PBE predicts that ZnSiPAs (#160) has a lattice parameter a of 3.898 Å, a cell parameter along the c axis of 19.38 Å, a volumetric mass density of 3.895 g/cm3, an avg. NN distance rNN of 2.362 Å and a smallest interatomic separation of 2.326 Å.
When Pd3P2S8 (P-3m1) is measured, a = 6.836, c = 7.239 Å (trigonal, single crystal). PBE+D3(BJ) gives palladium thiophosphate (#164) a lattice parameter a of 6.790 Å, a cell parameter along the c axis of 7.257 Å, a volumetric mass density of 3.654 g/cm3, an avg. NN distance rNN of 2.111 Å and an average interlayer distance d of 7.257 Å.
SevenNet-0+D3(BJ) (machine-learned potential) predicts that InGaAlP3 (#8) has an elastic Debye temperature θD of 330.6 K.
PBEsol gives ordered Mg0.75Hg0.25S0.25Te0.75 (#156) a volume per atom of 30.8 Å3/atom.
revPBE predicts that Hf2ZrTiO8 (I-4) has a calculated E_gap of 3.51 eV.
PBEsol predicts that the (100) surface of CoNi2Si6 (Immm) (7.6 Å film) has a specific surface energy of 1.63 J/m2.
LDA predicts that a sheet of 3R-molybdenum(IV) sulfide (#160) (1 ML) (remark: doubtful) has a directionally averaged hole effective mass (harmonic mean) of 3.412 m₀.
LDA predicts that Sn2SbCl (#166) has a volume per atom of 28.0 Å3/atom.
HSE03 predicts that a neutral Mo-on-W antisite (site 1 of 2) in ordered W0.5Mo0.5S0.75Se1.25 (#156) (36 atoms per supercell) has a calculated largest spacing between adjacent energy levels near the Fermi level of 0.926 eV and a calculated E_gap (HOMO-LUMO) of 0.926 eV.
TPSS predicts that Mo incorporated on the Nb sublattice in Hf3Nb2Al3 (#193) (on 1 of 8 sublattice sites) has a density of states N(E) averaged over approximately EF ± 0.4 eV of 0.685 states/eV per atom.
As measured, In0.5Ga0.5P (alloy, F-43m) has a band gap of 1.9 eV (295 K). TASK gives CuAu-ordered In0.5Ga0.5P (#115) a calculated E_gap of 2.12 eV.
When KLaTiO4 (P4/nmm) is measured, the volume is 14.20 Å³/atom (298 K, diffraction). PBEsol predicts that KLaTiO4 (#129) has a volume per atom of 14.0 Å3/atom.
PBE+D3(BJ) gives a sheet of cadmium dichloride (#166) (3 ML) an avg. NN distance rNN of 2.649 Å, a thickness d from the bottommost to the topmost atom of 14.68 Å and an average interlayer distance d of 5.887 Å.
PBE+D3(BJ) predicts that Hf4S5ClSe2 (#156) (middle dopant–dopant configuration) (remark: doubtful: the moment doesn't fit the electron count, so bands are partly filled on this k-mesh) has a net spin magnetisation per cell of 0.666 μ_B and a largest single-site spin moment (m_max) of 0.040 μ_B.
Measurements on undoped ZnS (4H, P63mc) find a band gap of 3.85 eV. PBE predicts that Cd incorporated on the Zn sublattice (site 1 of 2) in 4H-zinc(II) sulfide (#186) (on 1 of 16 sublattice sites) has a calculated largest spacing between adjacent energy levels near the Fermi level of 1.933 eV and a calculated E_gap (HOMO-LUMO) of 1.933 eV.
PET-OMAD-S (machine-learned potential) predicts that TiMoAl4(001) (#12) (12.1 Å thick) has a specific surface energy of 1.76 J/m2.
PBE predicts that the (11-20) surface of GaAlO3 (R3c) (7.3 Å film) has an electron affinity of 4.78 eV.
LDA predicts that a neutral P vacancy defect in In3NPAs (#156) (24 atoms per supercell) has a density of states N(E) averaged over approximately EF ± 0.4 eV of 0.223 states/eV per atom.
PET-OMAD-S (machine-learned potential) predicts that SnSi2Ge3(100) (#119) (H-capped slab of thickness 8.1 Å) has a γ (relative to bulk and molecular H2) of 0.254 J/m2.
In experiments on SiO2 (amorphous), the ionisation energy is 9.4 eV. PBE+D3 predicts that the (110) surface of stishovite (SiO2) (P42/mnm) (11.9 Å film) has an E_vac − E_VBM of 7.97 eV.
PBEsol+D3 gives S incorporated on the P sublattice in aluminum monophosphide (#44) (biaxial ε∥ = -1% on (110), doping level 1/16) (remark: doubtful: it includes the strain energy of another functional's geometry) a substitution energy E_sub of -0.14 eV.
PBE gives ordered Mg0.5Zn0.5(100) (#59) (9.3 Å thick) (remark: doubtful) a density of states N(E) averaged over approximately EF ± 0.2 eV of 0.324 states/eV per atom.
r2SCAN predicts that InAl2P3 (Cm) has a calculated largest spacing between adjacent energy levels near the Fermi level of 2.130 eV and a calculated E_gap (HOMO-LUMO) of 2.130 eV.
SevenNet-l3i5 (machine-learned potential) predicts that Pb incorporated on the Mo sublattice in ordered W0.5Mo0.5Si2 (#70) (on 1 of 4 sublattice sites) has a substitution energy E_sub of 6.01 eV.
In the lab, LiCl (Fm-3m) shows a formation enthalpy of -408.5 kJ/mol (compiled standard enthalpy). PBEsol gives B1 lithium chloride a heat of formation of -1.89 eV per atom.
PBE0@PBE predicts that a sheet of ordered BiBr1.5I1.5 (#8) (2 ML) (remark: doubtful) has an E_vac − E_VBM of 7.35 eV.
PBEsol gives a sheet of chromous bromide (#12) (4 ML) (remark: not the ground state) a largest single-site spin moment (m_max) of 3.430 μ_B.
PBE gives a sheet of ordered InSe0.5S0.5 (#156) (1 ML) (remark: doubtful) an E_vac − E_VBM of 6.30 eV.
optB88-vdW gives AuCu3OS (#160) a calculated Eg^dir of 1.107 eV.
rev-vdW-DF2 predicts that TiS2 (P-3m1) has a density of states N(E) averaged over approximately EF ± 0.4 eV of 0.210 states/eV per atom.
MACE-MPA-0 (machine-learned potential) predicts that a neutral O vacancy defect (next to 2 Ti) in Sr2TiNbO6 (#123) (vs. pure elements, 30 atoms/cell) has an energy of formation of 5.70 eV.
PBEsol predicts that Mg incorporated on the Si sublattice (site 7 of 8) in Si4GeC (#6) (on 1 of 24 sublattice sites) (remark: doubtful) has a density of states N(E) averaged over approximately EF ± 0.4 eV of 0.202 states/eV per atom.